Simulation summary

| Compound | Symmetry | Functional | Result | experiment |
|---|---|---|---|---|
| MoB2 | P63/mmc | r2SCAN+rVV10 | K_0 297 GPa | MoB2 (R-3m): bulk modulus 299 GPa (powder, synchrotron XRD in a diamond anvil cell) |
| aeschynite-type CaTa2O6 | - | hybrid DFT (HSE06) | high-frequency dielectric constant 4.24; frequency of the lowest Γ-point optical mode 48 1/cm; maximum zone-center phonon frequency with LO-TO splitting 922 1/cm | - |
| Ba2GaPbN | P21/m | r2SCAN+rVV10 | cell volume per atom 29.6 A^3/atom | - |
| orthorhombic CuMgInTe3 | C2221 | Meep, on r2SCAN with the gap of HSE06 | 248 nm extinction ratio as a wire-grid polarizer 45.7 dB; transmittance of the wire-grid polariser at a wavelength of 248 nm 41 % | - |